First-principles data

AlPd<sub>2</sub>Cu (Fm-3m); r2SCAN meta-GGA; volume: 13.6 Å³/atom
Cs<sub>2</sub>AuBr (Cmcm); MVS; calculated band gap: 0.69 eV
Cd<sub>2</sub>SSe (R3m), -1.5% biaxial strain in the (0001) plane; Stillinger-Weber (force field); volume: 25.7 Å³/atom
Fr<sub>2</sub>CuAgTiS<sub>4</sub> (C222), -2% uniaxial strain along [010]; DFT (PBEsol) (remark: without LO-TO splitting); highest zone-center phonon frequency: 422 cm-1
CsRbNa<sub>2</sub>S<sub>2</sub> (P4mm); SG4; volume: 28.6 Å³/atom
K<sub>2</sub>Mg<sub>2</sub>PAs (P4mm); r2SCAN meta-GGA; formation energy: -0.83 eV/atom
RuRh4Al5 (P4/mmm); SOGGA; volume: 13.1 Å³/atom
Be4Se3O (P-43m), -2% uniaxial strain along [110]; SOGGA11-X; calculated band gap: 4.29 eV
LuWO4 (P2/c), at 5 GPa; r2SCAN meta-GGA (remark: without LO-TO splitting); highest zone-center phonon frequency: 859 cm-1
Sc<sub>2</sub>Ni<sub>2</sub>Zn (Immm); r2SCAN meta-GGA; formation energy: -0.51 eV/atom
CdZn<sub>4</sub>S<sub>3</sub>Se<sub>2</sub> (R3m); r2SCAN+D3(BJ)-ATM; mean electronic relative permittivity: 5.822; long-wavelength refractive index (mean over directions): 2.413
IrNi (Pm-3m); r2SCAN meta-GGA; formation energy: 0.14 eV/atom
VMoNi<sub>10</sub> (P-1); LDA (VWN); density of states within about 0.4 eV of the Fermi level: 1.066 states/eV per atom
Re2FeAl (Pmmm); SevenNet-0 (machine-learned potential); volume: 13.6 Å³/atom
Sr2PdPtGe6 (Amm2); r2SCAN meta-GGA; density: 7.342 g/cm³; mean distance to the nearest neighbour: 2.662 Å; lattice constant a: 6.371 Å; lattice constant b: 6.362 Å; lattice constant c: 10.19 Å; mean distance from the Ge site to its first shell of neighbours: 2.503 Å
NbTi<sub>3</sub>C<sub>4</sub> (Pmmm); SCAN (remark: doubtful: it includes the strain energy of another functional's geometry); formation energy: -0.95 eV/atom
In<sub>3</sub>AlAs<sub>4</sub> (R3m); HSE06 hybrid DFT; lowest optical phonon at the zone centre (negative if imaginary): 39.48 cm⁻¹
KGaGeS<sub>4</sub> (I-4), on the lattice of KGaSnS4; DFT (PBEsol); static dielectric constant: 8.4
VZr<sub>2</sub>CN<sub>2</sub> (Imm2); DFT (PBEsol); formation energy: -1.31 eV/atom
Mo4VRu (P4/mmm); SevenNet-0 (machine-learned potential); formation energy: -0.09 eV/atom
SrGaAs (P3m1); optB86b-vdW; calculated smallest direct gap: 0.787 eV
La4SnGe3 (Cm), -1% biaxial strain in the (010) plane; DFT (PBEsol); volume: 26.9 Å³/atom
Li2TlGaTe4 (I-4); r2SCAN+D4; hole mass (harmonic mean over directions): 0.409 m_e
TiMoAlN (P-6m2); r2SCAN meta-GGA; phonon-limited resistivity at 300 K: 60.7 μΩ cm
Ca<sub>3</sub>Pt<sub>4</sub>Zn (I4/mmm); optPBE-vdW; density of states within about 0.2 eV of the Fermi level: 0.381 states/eV per atom
Fe3S4 (Fd-3m); HSE12 (remark: doubtful); calculated band gap: 0.00 eV
rock-salt RbH; evGW0@r2SCAN; calculated band gap: 5.73 eV; vs expt.: optical gap = 4.91 eV (at an unstated temperature, by optical transmission)
Al2Se3 (Cm); HSE06+D3(BJ); volume: 21.9 Å³/atom; vs expt.: Al2Se3 (Cc): volume = 24.63 Å³/atom (diffraction)
ZrAgGa (F-43m); DFT (PBEsol); formation energy: -0.17 eV/atom
Ca2As3PN8 (P1); DFT (PBEsol) (remark: doubtful); hole mass (harmonic mean over directions): 1.386 m_e
Sr<sub>2</sub>NaO<sub>2</sub>Br (R-3m); SevenNet-l3i5 (machine-learned potential) (remark: without LO-TO splitting); highest zone-center phonon frequency: 452 cm-1
Au3Cu5 (Cmmm), at 6 GPa; BEEF-vdW; density of states within about 0.2 eV of the Fermi level: 0.299 states/eV per atom